{"formula": "Ge2SeTe", "sg": "R3m", "case": "+1.5% uniaxial deformation along [1-100]", "xc": "rVV10", "calculated smallest direct gap [eV]": 1.106}
{"formula": "Li2GeSSe2", "sg": "Imm2", "xc": "PET-MAD-S 1.6 (machine-learned potential)", "volume [Å³/atom]": 22.3}
{"formula": "CdHgZn2Se4", "sg": "P3m1", "case": "at 2 gigapascals", "xc": "r²SCAN", "calculated smallest direct gap [eV]": 0.654}
{"formula": "Ag3CuCl4", "sg": "I-42m", "xc": "MACE-MPA-0 (machine-learned potential)", "elastic constant C44 [GPa]": 4.69, "Poisson's ratio (Hill average)": 0.449, "longitudinal speed of sound in a polycrystal [km/s]": 3.063, "transverse speed of sound in a polycrystal [km/s]": 0.936, "elastic Debye temperature [K]": 107.4}
{"formula": "SnGe4SSe4", "sg": "R3m", "xc": "SG4", "remark": "doubtful: it relaxed to a cell whose proportions differ from the given one's by over 8%", "energy of formation [eV/atom]": -0.29}
{"formula": "Ag4Se3", "sg": "I41/amd", "xc": "HSE", "density of states within about 0.4 eV of the Fermi level [states/eV per atom]": 0.338}
{"formula": "copper selenophosphate (Cu3PSe4)", "sg": "I-42m", "experiment": "Cu3PSe4 (Pmn21): band gap = 1.4 eV (powder, 295 K, diffuse reflectance)", "xc": "PBE0", "calculated band gap [eV]": 1.96}
{"formula": "TiSiC2", "sg": "P-4m2", "case": "-2% uniaxial deformation along [001]", "xc": "r²SCAN", "mean transverse strain [%]": 0.666}
{"formula": "CaPbSe2", "sg": "R-3m", "xc": "GLLB-SC", "mean electron mass [m_e]": 0.26}
{"formula": "tantala (Ta2O5)", "sg": "Cmmm", "case": "applied [100]–[010] shear of +5.4%", "xc": "GGA-PBEsol", "energy relative to the unstrained cell [meV/atom]": 1.632, "shear stress [GPa]": 0.774}
{"formula": "Pb4Br4I3Cl", "sg": "Cm", "xc": "r²SCAN+rVV10", "highest zone-centre vibration of the computed cell [cm⁻¹]": 152.4}
{"formula": "YAlCO", "sg": "P63mc", "xc": "r²SCAN", "hole mass (harmonic mean over directions) [m_e]": 0.627}